[DFT-LDA] MoWO5 (No. 38): density of states within about 0.2 eV of the Fermi energy = 0.290 states/eV per atom
[DFT-LDA] Ge2InSbTe5 (No. 160) (remark: doubtful: it includes the strain energy of another functional's geometry): formation enthalpy = -0.13 eV atom⁻¹
[r²SCAN] NiSc (No. 221), lattice fixed to that of NiTi: average nearest-neighbor distance = 2.590 Å, average Sc-site bond length (8 nearest neighbors) = 2.590 Å
[GGA-PBE] Al4GeO8 (No. 12): calculated VBM–CBM gap = 3.97 eV
[DFT-LDA] hafnium(III) nitride (HfN) (No. 194) (remark: doubtful): atomic volume = 11.2 A^3/atom [experiment: HfN (Fm-3m): volume 11.53 Å³/atom (diffraction)]
[GGA-PBEsol] CoNi4Si10 (No. 71): a-axis lattice constant = 3.797 Å, b-axis lattice constant = 5.352 Å, unit-cell parameter c = 18.96 Å, density = 4.952 g/cc, average nearest-neighbor distance = 2.305 Å, shortest bond length from Si to its first coordination sphere = 2.293 Å
[GGA-PBE] BaSrRu2O6 (No. 38), [100] axis strained by +3%, remaining dimensions unchanged: calculated VBM–CBM gap = 0.00 eV
[PET-OMat-S (machine-learned potential)] GaIn2BSb4 (No. 6): lowest zone-center optical phonon frequency (negative if imaginary) = 17.69 cm⁻¹
[GGA-PBE] SrAl6ZrO12 (C2), -3% biaxial strain in the (100) plane: m_e* = 2.77 m_e
[optB88-vdW] MoReSe4 (No. 8): formation enthalpy = -0.37 eV atom⁻¹
[PET-OMat-S (machine-learned potential)] GeBi2S2Te2 (No. 44) (remark: without LO-TO splitting): highest optical phonon frequency at Γ = 296 cm⁻¹
[r²SCAN] Be2Ge (No. 225), (110) in-plane biaxial strain of +2.25%: density of states within about 0.2 eV of the Fermi energy = 0.078 states/eV per atom, energy relative to the unstrained structure = 9.154 meV per atom, mean in-plane normal stress in the tension-positive convention = 4.930 GPa
[GGA-PBEsol] PdRuGe (No. 194): density = 11.02 g/cc, average nearest-neighbor distance = 2.536 Å, a-axis lattice constant = 4.223 Å, unit-cell parameter c = 5.464 Å, average Ru-site bond length (14 nearest neighbors) = 2.786 Å
[PBE+D3(BJ)] Ga4Te2SeS (No. 156), (0001) in-plane biaxial strain of -2.4%: atomic volume = 25.6 A^3/atom
[rigid-ion Morse (force field)] ZrSnO4 (No. 65), (010) in-plane biaxial strain of -2% (remark: without LO-TO splitting): highest optical phonon frequency at Γ = 946 cm⁻¹
[PBE+D3(BJ)] MoReS2Se2 (No. 156): density of states within about 0.2 eV of the Fermi energy = 0.471 states/eV per atom
[PET-MAD-S 1.6+D3(BJ) (machine-learned potential)] AgGaTe2 (I-42d): atomic volume = 30.2 A^3/atom [experiment: volume 29.51 Å³/atom (diffraction)]
[HSE06@PBE] InGa3O6 (Cm), -2.4% biaxial strain in the (100) plane, other dimensions held: calculated direct band gap = 3.510 eV [experiment: In0.5Ga1.5O3 (alloy, monoclinic beta-Ga2O3 type (dominant), C2/m): band gap 4.55 eV (film)]
[PBE+D3(BJ)] CdSn2ZnO4 (No. 107), lattice fixed to that of MgSn2ZnO4: average nearest-neighbor distance = 2.082 Å, average Cd-site bond length (4 nearest neighbors) = 2.259 Å
[LAK] TaNbAsP (No. 44) (remark: doubtful: the k-mesh, or the interpolation on it, may be too coarse): density of states within about 0.2 eV of the Fermi energy = 0.143 states/eV per atom
[GGA-PBEsol] κ-Co3AlC (No. 221), sheared by +4.5% between the [110] and [001] axes: average nearest-neighbor distance = 1.984 Å, shortest bond length from C to its first coordination sphere = 1.840 Å, longest C bond length in the first coordination shell = 1.840 Å
[MACE-MPA-0 (machine-learned potential)] Ga5Al3N8 (Cm), -1.2% biaxial strain in the (001) plane: atomic volume = 11.1 A^3/atom
[GGA-PBE] RbCsGeF6 (No. 156) (remark: doubtful): unit-cell parameter c = 5.272 Å
[r²SCAN] YInSi2O7 (No. 5): atomic volume = 12.5 A^3/atom
[DFT-LDA] w-BN (P63mc) (remark: doubtful: it includes the strain energy of another functional's geometry): formation enthalpy = -1.81 eV atom⁻¹ [experiment: formation enthalpy -262 kJ/mol (w-BN (wurtzitic), 298 K, derived from measured w-BN to h-BN transformation enthalpy, differential scanning calorimetry)]
[PET-OMat-S (machine-learned potential)] Mg2ZnO3 (No. 164), (0001) in-plane biaxial strain of -1%: lowest zone-center optical phonon frequency (negative if imaginary) = 134.6 cm⁻¹
[GGA-PBEsol] rocksalt vanadium(IV) carbide (No. 225) (remark: without LO-TO splitting): highest optical phonon frequency at Γ = 567 cm⁻¹
[PBE+D3(BJ)] In3GaSe4 (Cm): m_h* (harmonic average over directions) = 0.114 m_e
[HSE] lead zirconate titanate 50/50 (Pb2ZrTiO6) (No. 123): calculated direct band gap = 2.889 eV
[rev-vdW-DF2] GeBi2Sb2Se7 (No. 156), sheared by +4.5% between the [1-100] and [0001] axes: average nearest-neighbor distance = 2.834 Å, shortest bond length from Sb to its first coordination sphere = 2.798 Å, longest Sb bond length in the first coordination shell = 3.026 Å
[GGA-PBE] Al2PAs (No. 115): second-order elastic constant C13 = 53.27 GPa, second-order elastic constant C33 = 114.3 GPa, second-order elastic constant C44 = 56.62 GPa, ν_H = 0.249, H_V (empirical estimate) = 6.714 GPa, longitudinal wave velocity of the polycrystalline aggregate = 6.676 km/s
[GGA-PBEsol] La3GeN3O2 (No. 42): m_h* (harmonic average over directions) = 1.099 m_e